DFT results

PBEsol gives RuCoAl2 (space group Fm-3m) a density of states within about 0.2 eV of the Fermi energy of 0.515 states/eV per atom, an average electron speed at the Fermi level of 4.673 10⁵ m/s, an isotropic shear modulus μ (Hill approximation) of 120.0 GPa, a VRH Young's modulus of 301.4 GPa, a c11 of 344.3 GPa and a c12 of 136.6 GPa. PBEsol gives NiMgCa2O6 (space group P4/mmm, #123) (remark: doubtful) a largest atomic spin magnetic moment of 0.489 μB. LDA predicts that HfMgO3 (space group P4mm, #99) (in the MgTiO3 lattice) has a calculated electronic band gap of 2.00 eV. PBEsol predicts that hexagonal La2O3 (+2% [11-20] uniaxial strain) has an atomic volume of 16.0 A^3/atom. In the lab, unstrained La2O3 (Ia-3) shows a volume of 18.62 Å³/atom (diffraction).